Formula  Symmetry  experimental value  Functional  Average volume per atom [Å³/atom]
trigonal MnGeB₂O₆  P312  -  r²SCAN+U  9
rhombohedral CrAlO₃  R3c  -  r²SCAN+U  9
trigonal MgSi₂B₂  P3̄m1  -  r²SCAN+rVV10  12
orthorhombic Y₃GeSe₂  Immm  -  r²SCAN+rVV10  24
HfMo2  Fd-3m  volume 18.13 Å³/atom (diffraction)  r2SCAN meta-GGA  18
hexagonal W₂TaTlSe₆  P6̄2m  -  r²SCAN+rVV10  25
trigonal V₂CrLiS₄  P3m1  -  r2SCAN meta-GGA  16
rhombohedral Mo₆US₈  R3̄  -  HSE06 hybrid DFT  18
tetragonal InRhMg  P4₂/mmc  -  r2SCAN meta-GGA  20
orthorhombic NaKS  Pnma  -  r2SCAN meta-GGA  25
stibiotantalite (TaSbO₄)  -  TaSbO4 (Pnna): volume 13.37 Å³/atom (diffraction)  r²SCAN+rVV10  13
rhombohedral In₂NaSe₂  R3̄m  -  r²SCAN+rVV10  25
type-II clathrate Si  -  Si (Ia-3): volume 18.26 Å³/atom (diffraction)  r2SCAN meta-GGA  23
cubic SnCa₃Te₄  Pm3̄m  -  r2SCAN meta-GGA  32
orthorhombic Al₇Ni₆Tb₂LiSi₂  Cmmm  -  r2SCAN meta-GGA  15
HfSiTe  I4/mmm  HfSiTe (P4/nmm): volume 21.84 Å³/atom (diffraction)  r²SCAN+D4  23
trigonal BiLa₂NaTeSe  P3̄m1  -  rev-vdW-DF2  33
triclinic CaK₄P₁₄  P1  -  r2SCAN meta-GGA  30
PdAu3Be3  R3c  -  DFT (PBEsol)  13
LiAlTiO4  P212121  -  r²SCANh  10
monoclinic AgO  P2/c  AgO (C2/c): volume 13.33 Å³/atom (diffraction)  r2SCAN meta-GGA  15
rhombohedral Pd₃MgCa₂  R3̄m  -  r2SCAN meta-GGA  20
α-Si3N4  P31c  volume 10.49 Å³/atom (diffraction)  HSE06 hybrid DFT  10
rhombohedral Ta₃BiS₆  R3̄c  -  HSE06 hybrid DFT  20